{"formula": "CuZrSiP(100) slab", "sg": "P4/nmm, #129", "case": "3.6 Å thick", "xc": "WC", "E_vac − E_F [eV]": 4.53}
{"formula": "Mo2WSi6(001) slab", "sg": "C222, #21", "case": "6.6 Å thick", "xc": "DFT-PBEsol", "E_vac − E_F [eV]": 4.31}
{"formula": "rock-salt TiC", "sg": "Fm-3m", "case": "(110) surface, 9.2 Å film", "xc": "DFT (LDA)", "E_vac − E_F [eV]": 4.11, "lab value": "work function = 3.7 eV ((110) face)"}
{"formula": "WHf(100) slab", "sg": "Cmmm, #65", "case": "11.7 Å thick", "xc": "DFT-PBEsol", "E_vac − E_F [eV]": 3.80}
{"formula": "Ru (ruthenium)", "case": "(10-10) facet, 18.6 Å thick", "xc": "DFT (r2SCAN)", "E_vac − E_F [eV]": 4.76, "lab value": "work function = 4.6 eV (single crystal, (10-10) face, recommended from several methods)"}
{"formula": "C (carbon)", "sg": "R-3m, #166", "case": "freestanding sheet, thickness 1 layer", "xc": "DFT (LDA)", "E_vac − E_F [eV]": 4.62, "lab value": "C (graphene, P63/mmc): work function = 4.34 eV (monolayer, film)"}
{"formula": "Ag3Pd(11-20) slab", "sg": "P-6m2, #187", "case": "7.1 Å thick", "xc": "DFT-PBE", "E_vac − E_F [eV]": 4.12}
{"formula": "Ge3C(11-20) slab", "sg": "P3m1, #156", "case": "3.6 Å thick", "xc": "DFT-PBE", "E_vac − E_F [eV]": 4.28}
{"formula": "NbTaC2(11-20) slab", "sg": "P-6m2, #187", "case": "7.6 Å thick", "xc": "DFT-PBE", "E_vac − E_F [eV]": 3.82}
{"formula": "CuCa2O2Br2", "case": "freestanding sheet", "xc": "PBE+D4", "E_vac − E_F [eV]": 5.27}
{"formula": "Bi5SbTe9", "case": "neutral Bi-on-Te antisite (site 7 of 9) in a sheet, 30-atom cell", "xc": "LAK", "remark": "doubtful", "E_vac − E_F [eV]": 5.31}
{"formula": "TiSi2 (titanium disilicide)", "case": "thin film exposing the (001) face, ~7 Å thick", "xc": "PBE+rVV10L", "E_vac − E_F [eV]": 4.51}
{"formula": "Ru2SrAs2(100) slab", "sg": "I4/mmm, #139", "case": "8.3 Å thick", "xc": "DFT-PBEsol", "E_vac − E_F [eV]": 4.06}
{"formula": "Zr3Si", "sg": "P42/n", "case": "(110) surface, 7.7 Å film", "xc": "DFT-PBEsol", "E_vac − E_F [eV]": 3.45}
{"formula": "WAs2 (tungsten diarsenide)", "sg": "C2/m, #12", "case": "(100) facet, 4.0 Å thick", "xc": "WC", "E_vac − E_F [eV]": 4.59}
{"formula": "Al2NiPt(110) slab", "sg": "Pmmm, #47", "case": "10.6 Å thick", "xc": "DFT-PBE", "E_vac − E_F [eV]": 4.78}
{"formula": "L10 PdNi(110) slab", "case": "7.5 Å thick", "xc": "DFT-PBEsol", "E_vac − E_F [eV]": 5.09}
{"formula": "orthorhombic nickel germanide(010) slab", "sg": "Pnma, #62", "case": "7.0 Å thick", "xc": "DFT-PBE", "E_vac − E_F [eV]": 4.53}
{"formula": "TaWSe4", "sg": "C2/m", "case": "sheet, 1 layer", "xc": "r²SCAN+rVV10", "E_vac − E_F [eV]": 5.47}
{"formula": "WAlN2", "sg": "P3m1", "case": "(11-20) surface, 8.9 Å film", "xc": "AM05", "E_vac − E_F [eV]": 3.51}
{"formula": "rocksalt niobium monocarbide(001) slab", "sg": "Fm-3m, #225", "case": "8.9 Å thick", "xc": "DFT (LDA)", "E_vac − E_F [eV]": 3.89, "lab value": "NbC (Fm-3m): work function = 3.8 eV"}
{"formula": "NbTiO4(100) slab", "sg": "I-4m2, #119", "case": "5.9 Å thick", "xc": "DFT-PBEsol", "E_vac − E_F [eV]": 3.95}
{"formula": "dhcp cobalt(0001) slab", "case": "4.0 Å thick", "xc": "DFT-PBEsol", "E_vac − E_F [eV]": 5.11, "lab value": "Co (hcp, P63/mmc): work function = 5.1 eV ((0001) face, 300 K, photoemission)"}
{"formula": "TiHf5C6(100) slab", "sg": "C2/m, #12", "case": "4.8 Å thick", "xc": "DFT-PBEsol", "E_vac − E_F [eV]": 3.66}